PBE gives EuSe (space group Fm-3m) (remark: doubtful) a density of states within about 0.4 eV of the Fermi energy of 0.212 states/eV per atom and a spin polarisation of the electronic states near the Fermi level of 82.62 %. PET-OMAD-S (machine-learned potential) gives the N_C defect (site 1 of 5) in 15R-SiC (space group R3m) (substituted fraction x = 1/20) a ΔE_sub of -1.45 eV. PBE predicts that a (100)-oriented Cd3STe2 surface (space group I-4m2) (9.1 Å slab) has a surface energy σ of 0.20 J m⁻². r²SCAN predicts that a (010)-oriented Be2CdZnTe3Se surface (space group Cm) (6.2 Å slab) has an E_vac − E_VBM of 5.75 eV. r²SCAN predicts that B2 CoFe (space group Pm-3m) has a density of states within about 0.4 eV of the Fermi energy of 0.379 states/eV per atom, a spin polarisation of the electronic states near the Fermi level of -28.36 % and a largest on-site spin moment of 3.037 Bohr magnetons. As measured, it has an ordered moment of 3 μB (B2, for Fe, ordered alloy, approximate value, polarised neutron diffraction). r²SCAN predicts that GaAl4P5 (space group I-4m2) has a calculated E_gap of 1.94 eV. AM05 gives rock-salt NiH a density of states within about 0.4 eV of the Fermi energy of 0.549 states/eV per atom. RPBE predicts that a (010)-oriented MgZnO2 surface (space group C2/m) (6.0 Å slab) (remark: doubtful: it includes the strain energy of another functional's geometry) has a surface energy σ of 1.78 J m⁻². PBEsol gives SrHg (space group R-3m) a density of states within about 0.4 eV of the Fermi energy of 0.648 states/eV per atom, a direction-averaged ωp of 5.158 eV, an in-plane Drude plasma frequency of 5.168 eV, a c-axis unscreened plasma energy of 5.138 eV, a direction-averaged resistivity scaling figure of merit (ρ0λ) of 14.73 10⁻¹⁶ Ω m² and a ρλ figure of merit for basal-plane transport of 14.75 10⁻¹⁶ Ω m². PBEsol predicts that NaLiCO3 (space group C2/m) (remark: doubtful) has a hole conductivity effective mass (directional harmonic mean) of 2.415 m₀. rev-vdW-DF2 predicts that a free-standing 2D crystal of Ge2SSe (space group P21/m) (2 monolayers) has an electron affinity of 3.75 eV. PBEsol predicts that SiGe (space group C2/c) has an a-axis lattice constant of 7.840 Å, a length of lattice vector b of 7.840 Å and a unit-cell parameter c of 6.786 Å. PBE predicts that the S_Mo^{×} defect in a sheet of MoS2 (supercell of 36 atoms at an in-plane biaxial strain of -2.4%) has an electron affinity of 5.02 eV. WC predicts that the (100) surface of orthorhombic NiGe (space group Pnma) (5.3 Å film) has an electron work function of 4.46 eV. PBEsol gives a (0001)-oriented Pt2Ga3 surface (space group P-3m1) (20.9 Å slab) a density of states within about 0.2 eV of the Fermi energy of 0.227 states/eV per atom. r2SCAN+D3(BJ) predicts that TiPt2S2Se4 (space group Cm) has a hole conductivity effective mass (directional harmonic mean) of 0.830 m₀. r2SCAN+D4 predicts that a (110)-oriented Se surface (space group Pbam) (18.1 Å slab) (remark: doubtful) has a density of states within about 0.2 eV of the Fermi energy of 0.411 states/eV per atom. PBE predicts that a (010)-oriented FeNiB2 surface (space group Amm2) (8.7 Å slab) has a ⟨dNN⟩ of 1.934 Å, a film thickness (nucleus to nucleus) of 7.220 Å and a minimum nearest-neighbour distance of 1.732 Å. MACE-MPA-0 (machine-learned potential) predicts that a (001)-oriented W2Mo5 surface (space group C2/m) (15.5 Å slab) has a surface energy σ of 3.37 J m⁻². RPBE predicts that the Sr_i^{×} defect in BaSrHf2O6 (space group Cmmm) (30-atom simulation cell) (remark: doubtful) has a cell spin magnetic moment of 0.221 Bohr magnetons and a largest on-site spin moment of 0.053 Bohr magnetons. PBE predicts that AgTaS3 (space group Cmcm) has an a-axis lattice constant of 3.393 Å, a length of lattice vector b of 14.31 Å and a unit-cell parameter c of 7.777 Å. When it is measured, a = 3.376, b = 14.061, c = 7.749 Å (diffraction, on the paper's own axes). PW91 predicts that a (100)-oriented CoNiAl2 surface (space group P21) (13.7 Å slab) has an electron work function of 4.57 eV. PET-OMat-S (machine-learned potential) gives Nb2C (space group P-3m1) an average volume per atom of 14.3 A^3/atom. PBE predicts that face-centered cubic Au has a density of states within about 0.2 eV of the Fermi energy of 0.293 states/eV per atom and a ⟨vF⟩ of 13.28 10⁵ m/s. PBEsol predicts that a (10-10) film of MnBi (about 11 Å thick, with P for the outermost Bi) has a density of states within about 0.2 eV of the Fermi energy of 0.508 states/eV per atom, a spin polarisation of the electronic states near the Fermi level of -6.22 % and a largest on-site spin moment of 3.552 Bohr magnetons. PBEsol gives CdZnNF (space group P3m1) a single-crystal elastic constant C13 of 53.12 GPa, a single-crystal elastic constant C33 of 108.8 GPa, a single-crystal elastic constant C44 of 17.39 GPa, a Poisson's ratio (Voigt–Reuss–Hill average) of 0.393, a polycrystalline longitudinal elastic wave velocity vl of 4.240 km s⁻¹ and a vt (polycrystal) of 1.782 km s⁻¹. PBE predicts that Ga2AlSbAs2 (space group C2) (remark: doubtful: it includes the strain energy of another functional's geometry) has a ΔEf of -0.29 eV per atom. PBEsol gives a free-standing 2D crystal of W2MoTe3SSe2 a ΔEf of -0.40 eV per atom. PBE gives a (11-20)-oriented hexagonal close-packed Lu surface (10.5 Å slab) a calculated E_gap of 0.00 eV. In experiments on bulk Lu (P63/mmc), the band gap is 0 eV (a metal, no gap). PBE+D3(BJ) gives Li4SO (space group P4/mmm) (remark: doubtful: the cell and its end members may not have kept one structure) a ΔE_mix vs. Fm-3m Li2O and Fm-3m Li2S of 120.4 meV atom⁻¹. MACE-MPA-0 (machine-learned potential) gives a (0001)-oriented alpha-quartz SiO2 surface (space group P3121) (5.5 Å slab) a surface energy σ of 2.20 J m⁻². In the lab, SiO2 (quartz, P3121) shows a mean surface energy of 0.78 J/m² (powder). LDA predicts that the (11-20) surface of Li2IrReO6 (space group R-3) (5.1 Å film) has an electron affinity of 4.94 eV.